Simulation summary

compound & space group & case & theory & remark & result & experimental value \\
\hline
InP & - & Ru on the In site, 1/16 substitution & HSE06 hybrid DFT & - & calculated widest gap near the Fermi level 1.099 eV; calculated gap between filled and empty levels 0.000 eV & undoped InP (cubic (-43m), F-43m): band gap = 1.35 eV \\
Al$_{2}$InN$_{2}$P & No. 8 & As on the N site (site 3 of 4), 1/12 substitution & MN15-L & - & calculated widest gap near the Fermi level 0.730 eV; calculated gap between filled and empty levels 0.730 eV & - \\
Na2HOBr & P21/m & neutral Br vacancy, 30-atom cell & HSE06 hybrid DFT & doubtful: the run may have ended in a false, metastable or unconverged electronic or spin state & calculated widest gap near the Fermi level 3.433 eV; calculated gap between filled and empty levels 0.000 eV; net spin moment of the cell 0.500 μB; largest spin moment on one atom 0.008 μB & - \\
C$_{3}$Sc$_{4}$ & No. 220 & F on the C site, 1/12 substitution & HSE06 hybrid DFT & doubtful: a missing or small moment may come from starting with too little spin, or none & calculated widest gap near the Fermi level 0.981 eV; net spin moment of the cell 0.250 μB; largest spin moment on one atom 0.020 μB & - \\
beta-TaNO & P21/c & - & TPSSh & - & calculated widest gap near the Fermi level 2.724 eV; calculated gap between filled and empty levels 2.724 eV & band gap = 2.4 eV \\
Cd5HgTe6 & P1 & - & HSE06 hybrid DFT & - & calculated widest gap near the Fermi level 1.138 eV; calculated gap between filled and empty levels 1.138 eV & - \\
Al$_{2}$AsIn$_{2}$P$_{3}$ & No. 42 & Zn on the Al site, 1/8 substitution & r²SCAN+D4 & - & calculated widest gap near the Fermi level 1.628 eV; calculated gap between filled and empty levels 0.000 eV & - \\
Ge$_{3}$N$_{4}$ & No. 141 & Ru on the Ge site (6-fold site), 1/12 substitution & RS-DDH & - & calculated widest gap near the Fermi level 2.036 eV; calculated gap between filled and empty levels 2.036 eV; net spin moment of the cell 2 μB; largest spin moment on one atom 1.539 μB & - \\
AlO$_{3}$Sc perovskite & - & S on the O site (site 2 of 2), 1/24 substitution & DD-RSH-CAM & - & calculated widest gap near the Fermi level 7.304 eV; calculated gap between filled and empty levels 7.304 eV & - \\
AuGaMg$_{2}$Se$_{4}$ & No. 121 & neutral Mg-on-Au antisite, 32-atom supercell & GGA-PBEsol & - & calculated widest gap near the Fermi level 0.835 eV; calculated gap between filled and empty levels 0.000 eV & - \\
InLaO$_{3}$ & No. 194 & - & DD-r²SCANH & - & calculated widest gap near the Fermi level 4.566 eV; calculated gap between filled and empty levels 4.566 eV & - \\
Bi$_{2}$CdO$_{6}$Pb & No. 146 & S on the O site (site 1 of 2), 1/24 substitution & optB88-vdW & - & calculated widest gap near the Fermi level 1.574 eV; calculated gap between filled and empty levels 1.574 eV & - \\
orthorhombic SiS2 & Ibam & Se substituting for Si, 1 in 12 & HSE06+D3(BJ) & - & calculated widest gap near the Fermi level 2.942 eV; calculated gap between filled and empty levels 2.942 eV & - \\
2H-CSi & No. 186 & Ir on the Si site, doped with 4.17% iridium & HSE06 hybrid DFT & doubtful: the run may have ended in a false, metastable or unconverged electronic or spin state & calculated widest gap near the Fermi level 1.877 eV; calculated gap between filled and empty levels 0.000 eV & undoped CSi (2H, P63mc): band gap = 3.3 eV \\
BPSe$_{4}$ & No. 82 & neutral native P interstitial, 30-atom supercell & mBJ & doubtful & calculated widest gap near the Fermi level 0.963 eV & - \\
FeNa$_{2}$Se$_{2}$ & No. 72 & neutral missing Se atom, 30-atom supercell & HSE06 hybrid DFT & not the ground state; doubtful: the cells may differ in a second way, such as a distortion that only some of them made, so their differences needn't come from the stated change & calculated widest gap near the Fermi level 1.230 eV; calculated gap between filled and empty levels 1.230 eV & - \\
GeIn$_{2}$O$_{7}$Si & No. 8 & - & SCAN+rVV10 & - & calculated widest gap near the Fermi level 3.049 eV; calculated gap between filled and empty levels 3.049 eV & - \\
Ca3V2O8 & C2/m & W substituting for V, 1 in 8 & r²SCAN+D3(BJ)-ATM & - & calculated widest gap near the Fermi level 3.577 eV; calculated gap between filled and empty levels 0.227 eV & undoped Ca3V2O8 (R3c): band gap = 3.55 eV (powder, UV-vis diffuse reflectance) \\
BiK$_{2}$S$_{4}$Y & No. 10 & - & HSE06 hybrid DFT & - & calculated widest gap near the Fermi level 2.814 eV; calculated gap between filled and empty levels 2.814 eV & - \\
rhombohedral La2MnNiO6 & R-3 & - & DD-r²SCANH & - & calculated widest gap near the Fermi level 2.483 eV; calculated gap between filled and empty levels 2.483 eV; largest spin moment on one atom 2.832 μB & La2MnNiO6 (P21/c): band gap = 1.4 eV; La2MnNiO6 (double perovskite): ordered moment = 3 μB (ceramic, for Mn, neutron diffraction) \\
ZnCr2GeO6 & R3 & - & GGA-PBEsol & - & calculated widest gap near the Fermi level 1.359 eV; calculated gap between filled and empty levels 1.359 eV & - \\
La2GaN3 & C2/c & Ge substituting for Ga, 1 in 4 & SG4 & - & calculated widest gap near the Fermi level 1.415 eV; calculated gap between filled and empty levels 0.000 eV & - \\
CsF$_{4}$Fe & No. 57 & - & r²SCANh & not the ground state & calculated widest gap near the Fermi level 2.993 eV; calculated gap between filled and empty levels 2.993 eV; largest spin moment on one atom 4.213 μB & - \\
Br$_{4}$Mo & No. 12 & Se on the Br site (site 1 of 3), 1/24 substitution & HSEsol & - & calculated widest gap near the Fermi level 0.593 eV; calculated gap between filled and empty levels 0.593 eV; net spin moment of the cell 5 μB; largest spin moment on one atom 1.057 μB & - \\
CsAgAu2Se2 & C2/m & - & N12-SX & - & calculated widest gap near the Fermi level 2.163 eV; calculated gap between filled and empty levels 2.163 eV & - \\
InSiTe$_{3}$ & No. 162 & Mg on the In site, 1/6 substitution & HSE06+D3(BJ) & - & calculated widest gap near the Fermi level 0.931 eV; calculated gap between filled and empty levels 0.000 eV & - \\
lithium niobate-type MgO$_{3}$Ti & - & W on the Ti site, 1/8 substitution & GGA-PBEsol & - & calculated widest gap near the Fermi level 3.025 eV; calculated gap between filled and empty levels 0.000 eV & undoped MgO3Ti (R-3): band gap = 3.7 eV (298 K) \\
Cd$_{5}$S$_{7}$Zn$_{2}$ & No. 8 & neutral missing S atom (site 4 of 7), 28-atom supercell & r2SCAN meta-GGA & - & calculated widest gap near the Fermi level 1.908 eV; calculated gap between filled and empty levels 1.908 eV & - \\
trigonal ordered Rb₀.₅K₀.₅CdAs & P-3m1 & - & HSE12 & - & calculated widest gap near the Fermi level 0.736 eV; calculated gap between filled and empty levels 0.736 eV & - \\
CdS$_{7}$Zn$_{6}$ & No. 160 & Hg on the Zn site (site 2 of 6), 1/18 substitution & HSE06 hybrid DFT & - & calculated widest gap near the Fermi level 2.634 eV; calculated gap between filled and empty levels 2.634 eV & - \\
Cu$_{2}$GeS$_{4}$Sr & No. 154 & neutral native Sr interstitial, 24-atom supercell & DD-RSH-CAM & - & calculated widest gap near the Fermi level 2.327 eV; calculated gap between filled and empty levels 2.327 eV & undoped Cu2GeS4Sr (trigonal): band gap = 2.8 eV \\
TeS2 & C2 & Bi substituting for S, 1 in 16 & HSE06+D3(BJ) & - & calculated widest gap near the Fermi level 1.216 eV; calculated gap between filled and empty levels 0.000 eV & - \\